{"compound": "2H-AlAgO2", "method": "DD-RSH-CAM", "computed min. direct gap [eV]": 4.738}
{"compound": "orthorhombic Zn2BeO3", "space_group": "Imm2, no. 44", "method": "hybrid DFT (HSE06)", "computed min. direct gap [eV]": 3.564}
{"compound": "PbHg3TeSe3", "space_group": "Cm", "method": "evGW0@r2SCAN", "computed min. direct gap [eV]": 1.516}
{"compound": "beta-GaSe", "system": "-1.5% strain applied along the [1-100] axis", "measured": "unstrained GaSe (P63/mmc): smallest direct gap 1.97 eV (powder, diffuse reflectance)", "method": "HSE06+D3", "computed min. direct gap [eV]": 2.086, "E_strain [meV atom⁻¹]": 1.928, "uniaxial stress σ (positive in tension) [GPa]": -1.467}
{"compound": "tetragonal In2ScYN4", "space_group": "I4/mmm, no. 139", "system": "pressure: 8 GPa", "method": "r2SCAN+D3(BJ)-ATM+SOC", "computed min. direct gap [eV]": 0.886}
{"compound": "zincblende BeTe", "system": "-0.75% strain applied along the [001] axis", "measured": "unstrained BeTe (F-43m): smallest direct gap 4.2 eV", "method": "WC", "computed min. direct gap [eV]": 3.585}
{"compound": "tetragonal RbCs3N6Cl2", "space_group": "P4, no. 75", "method": "hybrid DFT (HSE06)", "computed min. direct gap [eV]": 5.276}
{"compound": "cubic SnCs2H6", "space_group": "Fm-3m, no. 225", "method": "AM05", "computed min. direct gap [eV]": 2.133}
{"compound": "tetragonal AlInCu2Se4", "space_group": "I-4, no. 82", "system": "+0.75% (001) biaxial strain", "method": "DD-PBE0", "computed min. direct gap [eV]": 1.149}
{"compound": "cubic ScKFr2I6", "space_group": "Fm-3m, no. 225", "system": "with the lattice vectors of Fr2KYI6", "method": "hybrid DFT (HSE06)", "computed min. direct gap [eV]": 3.546}
{"compound": "rhombohedral Zn3MgO4", "space_group": "R-3m, no. 166", "measured": "Zn3MgO4 (alloy, P63mc): band gap 3.83 eV (film, optical absorption)", "method": "rVV10", "computed min. direct gap [eV]": 1.332}
{"compound": "Sc2InGaN4", "space_group": "Cmmm", "system": "+3.6% biaxial strain in the (100) plane", "method": "DFT (r2SCAN)", "computed min. direct gap [eV]": 0.344}
{"compound": "greenockite (CdS)", "system": "ε_biax = +4.5% in the (0001) plane, all other strains zero", "measured": "unstrained CdS (greenockite, P63mc): band gap 2.4 eV", "method": "hybrid DFT (HSE06)", "computed min. direct gap [eV]": 1.924}
{"compound": "rhombohedral Ge7Si3", "space_group": "R3m, no. 160", "system": "+2.4% (11-20) biaxial strain", "method": "hybrid DFT (HSE06)", "computed min. direct gap [eV]": 0.960, "E_strain [meV atom⁻¹]": 14.36, "average in-plane stress (tensile positive) [GPa]": 4.199}
{"compound": "trigonal SnGaSe3", "space_group": "P-31m, no. 162", "system": "-0.75% (0001) biaxial strain", "method": "HISS", "computed min. direct gap [eV]": 1.320}
{"compound": "LaZrPO6", "space_group": "P312", "method": "DFT (r2SCAN)", "computed min. direct gap [eV]": 3.535}